ZrTiSe4 (space group P2/m) / r2SCAN+D3(BJ) / volume 24 A^3/atom [experimental value: volume = 23.13 Å³/atom (diffraction)]
Co4Al4GaGe (space group P-3m1), superlattice with 2/2 periodicity / DFT-PBEsol / volume 13 A^3/atom
In2As2TeSSe4 (space group P3m1), superlattice with 2/2 periodicity / rev-vdW-DF2 / volume 25 A^3/atom
FrCsPtH2 (space group I4mm), 1 + 1 superlattice / vdW-DF2 / volume 30 A^3/atom
LaCuAuGa2 (space group I-4m2) / PET-MAD-S 1.6 (machine-learned potential) / volume 19 A^3/atom
Sc4AuCuAgCd (space group R3m), superlattice with 1/1 periodicity / DFT-r2SCAN / volume 20 A^3/atom
CdZnS2 (space group R3m) / PET-OMat-S (machine-learned potential) / volume 23 A^3/atom
Mo2W2Ir2PtAg (space group Pm), superlattice with 2/2 periodicity / SevenNet-0 (machine-learned potential) / volume 16 A^3/atom